Computed values

According to r2SCAN+rVV10, TiMo3S5Se3 in P3m1, No. 156 (keeping the TiSn3S5Se3 lattice) has a density of states within about 0.4 eV of the Fermi level of 0.604 states/eV per atom, a spin polarisation near the Fermi level of 46.87 % and a largest spin moment on one atom of 1.758 μB.
At the DFT (PBEsol) level, Hg4STe2Se in Cm, No. 8 shows a bulk modulus of 45 GPa.
At the HISS level, CdSnO3 (cadmium metastannate) in Cmcm, No. 63 shows a theoretical smallest direct gap of 3.748 eV and a hole mass (harmonic mean over directions) of 2.899 m_e. Experimentally, CdSnO3 (Pnma) has a band gap of 3.0 eV (powder).
According to HSE06 hybrid DFT, Mg2GeSe4 in I-42m has an elastic constant C33 of 35.45 GPa, an elastic constant C44 of 20.48 GPa, a Poisson's ratio (Hill average) of 0.310, a longitudinal speed of sound in a polycrystal of 3.546 km/s, a transverse speed of sound in a polycrystal of 1.860 km/s and an elastic Debye temperature of 204.3 K.
According to r2SCAN meta-GGA, MgV3N in Pm-3m, No. 221 has a density of states within about 0.2 eV of the Fermi level of 1.392 states/eV per atom, a Drude plasma energy (mean over directions) of 3.482 eV and a resistivity times mean free path, ρλ (mean over directions) of 7.877 10⁻¹⁶ Ω m².
At the vdW-DF2 level, Mg2LaZn2 in I4/mmm, No. 139 shows a density of states within about 0.2 eV of the Fermi level of 0.904 states/eV per atom.
According to HSE06 hybrid DFT, InGa2Al3As6 in Pmm2, No. 25 has a theoretical band gap of 1.64 eV.
At the HSE06 hybrid DFT level, HfFeCoGa in F-43m, No. 216 shows a theoretical band gap of 0.93 eV.
At the PET-OMat-S (machine-learned potential) level, RuCo2Ag in P3m1, No. 156 shows an energy of formation of 0.30 eV/atom.
According to HSE06 hybrid DFT, Sc4Ag4Al3In in Imm2, No. 44 has a theoretical band gap of 0.00 eV.
According to PET-OMAD-S (machine-learned potential), MgBeGe2P4 in I-4, No. 82 ((110)-plane biaxial strain: +2%) has a lowest optical phonon at the zone centre (negative if imaginary) of 112.7 cm⁻¹.
According to DFT (PBEsol), Ga5PAs3Sb in R3m, No. 160 has an elastic constant C44 of 35.85 GPa, a Poisson's ratio (Hill average) of 0.254, a Vickers hardness (empirical estimate) of 5.883 GPa, a longitudinal speed of sound in a polycrystal of 4.778 km/s, a transverse speed of sound in a polycrystal of 2.743 km/s and an elastic Debye temperature of 317.6 K.
At the PET-MAD-S 1.6 (machine-learned potential) level, Ag2Au2SnSb in P4mm, No. 99 (remark: doubtful: the cell and its end members may not have kept one structure) shows an energy of mixing from Ag4SnSb and Au4SnSb in the P4mm structure of -65.43 meV/atom.
According to SCAN, PbTe3 in P4/mmm has a theoretical band gap of 0.00 eV.
According to DFT (PBEsol), In3AlP3N in Pmm2, No. 25 has a lowest optical phonon at the zone centre (negative if imaginary) of 55.02 cm⁻¹.
According to DFT-LDA, Mg4Sc4ZnNi in Cmmm, No. 65 has a density of states within about 0.2 eV of the Fermi level of 0.879 states/eV per atom.
According to HSE06 hybrid DFT, ZnGa2S2Te2 in C2 (remark: doubtful) has a hole mass (harmonic mean over directions) of 0.299 m_e.
At the mBEEF level, CdTi4SnC2 in P-6m2, No. 187 shows an energy of formation of -0.71 eV/atom.
According to r2SCAN meta-GGA, Al2GeO in I-42d, No. 122 has a density of 3.765 g/cm³, a mean distance to the nearest neighbour of 2.082 Å, a lattice constant a of 4.888 Å, a lattice constant c of 10.53 Å and a mean distance from the O site to its 4 nearest neighbours of 1.961 Å.
At the evGW@r2SCAN level, GaAl3P2As2 in Pmm2, No. 25 shows a theoretical smallest direct gap of 2.286 eV.
At the r2SCAN+SOC level, La6AsP3Se2 in C2, No. 5 ((100)-plane biaxial strain: +2.4%) shows a volume of 29.1 Å³/atom.
At the r2SCAN+D3(BJ) level, BiSbSSe2 in C2/m, No. 12 shows a mean distance from Se to its 3 nearest neighbours of 2.920 Å.
At the MN12-SX level, Cu2PbS2Se in Imm2, No. 44 shows a theoretical band gap of 0.00 eV.
According to DFT (PBEsol), BaSrPd2As2 in P-3m1, No. 164 has a density of states within about 0.2 eV of the Fermi level of 0.721 states/eV per atom, a shear modulus (Hill average) of 28.66 GPa, a Young's modulus (Hill average) of 75.63 GPa, an elastic constant C11 of 134.4 GPa, an elastic constant C12 of 82.85 GPa and an elastic constant C13 of 35.88 GPa.
According to r2SCAN meta-GGA, PdTl2F6 in Fm-3m, No. 225 (-2.25% [110] uniaxial strain, lateral dimensions fixed) has a lowest optical phonon at the zone centre (negative if imaginary) of 46.17 cm⁻¹, a mean electronic relative permittivity of 3.039 and a long-wavelength refractive index (mean over directions) of 1.743.
At the DFT (PBEsol) level, ordered Sc0.5In0.5N in R-3m, No. 166 shows a volume of 11.9 Å³/atom.
At the HSE06 hybrid DFT level, Ba2HgO2Cl2 in C2/m, No. 12 (keeping the Sr2HgO2Cl2 lattice) shows a theoretical band gap of 5.33 eV.
According to r2SCAN+rVV10, Hf3S3Se2Te in P3m1, No. 156 (remark: without LO-TO splitting) has a top optical phonon of 317 cm-1.
At the MACE-MPA-0 (machine-learned potential) level, Na2TlInI4 in P2/m, No. 10 shows a bulk modulus of 15 GPa.
At the r2SCAN meta-GGA level, BaSr3Li3AgAs4 in Cm, No. 8 shows a volume of 24.9 Å³/atom.
According to HSE06 hybrid DFT, CuBiS2 in Pnma, No. 62 (under 1.5 GPa pressure) has a theoretical smallest direct gap of 1.503 eV. As measured, CuBiS2 (Pnma) at ambient pressure has a band gap of 1.65 eV (approximate value).
At the r2SCAN meta-GGA level, Au2S (digold sulfide) in Pn-3m, No. 224 (+0.8% strain applied along the [111] axis) shows a theoretical band gap of 2.43 eV.